DFT results

Al3PSb2 in Imm2 was studied in r2SCAN+D3(BJ), where its mean atomic volume equals 25.8 A^3/atom.
Within r2SCAN, Ti5Ga4 in P63/mcm (uniaxially strained by +3% along [0001]) is found to have a mean atomic volume of 16.2 A^3/atom. In experiments on unstrained Ti5Ga4 (P63/mcm), the volume is 16.21 Å³/atom (diffraction).
Within PET-OMat-S+D3(BJ) (machine-learned potential), Al2InN3 in Immm is found to have a mean atomic volume of 9.8 A^3/atom.
Within PET-MAD-S 1.6+D3(BJ) (machine-learned potential), HfZr2S3Se3 in P3m1 (uniaxially strained by -1.5% along [11-20]) is found to have a mean atomic volume of 23.7 A^3/atom.
Within PBEsol, niobium phosphide (NbP) in I41md is found to have a mean atomic volume of 15.5 A^3/atom.
Within r2SCAN, Al6PAs5 in Cm is found to have a mean atomic volume of 22.5 A^3/atom.
Within rev-vdW-DF2, W3MoSe7Te in P3m1 is found to have a mean atomic volume of 21.2 A^3/atom.
10H-silicon carbide in P3m1 was studied in PET-OMat-S (machine-learned potential), where its mean atomic volume equals 10.5 A^3/atom. Experimentally, SiC (P3m1) has a volume of 10.34 Å³/atom (diffraction).
HoCo2Ga2 in Fddd was studied in PBE, where its mean atomic volume equals 16.6 A^3/atom.
PtNiSi in P3m1 was studied in PBE, where its mean atomic volume equals 13.8 A^3/atom.
Gd2SeS in R-3m was studied in SevenNet-l3i5 (machine-learned potential), where its mean atomic volume equals 23.5 A^3/atom.
Within MACE-MPA-0 (machine-learned potential), Ca2TiSnO6 in P4/mmm is found to have a mean atomic volume of 12.6 A^3/atom.
Within PBE, Ga3AsSb2 in Imm2 is found to have a mean atomic volume of 27.8 A^3/atom.
In2PCl in P-6m2 was studied in rev-vdW-DF2, where its mean atomic volume equals 33.8 A^3/atom.
Within MACE-MPA-0+D3(BJ) (machine-learned potential), GaAlO3 in R3m is found to have a mean atomic volume of 9.8 A^3/atom.
KV2O5 in Pmmn was studied in PBEsol, where its mean atomic volume equals 14.3 A^3/atom.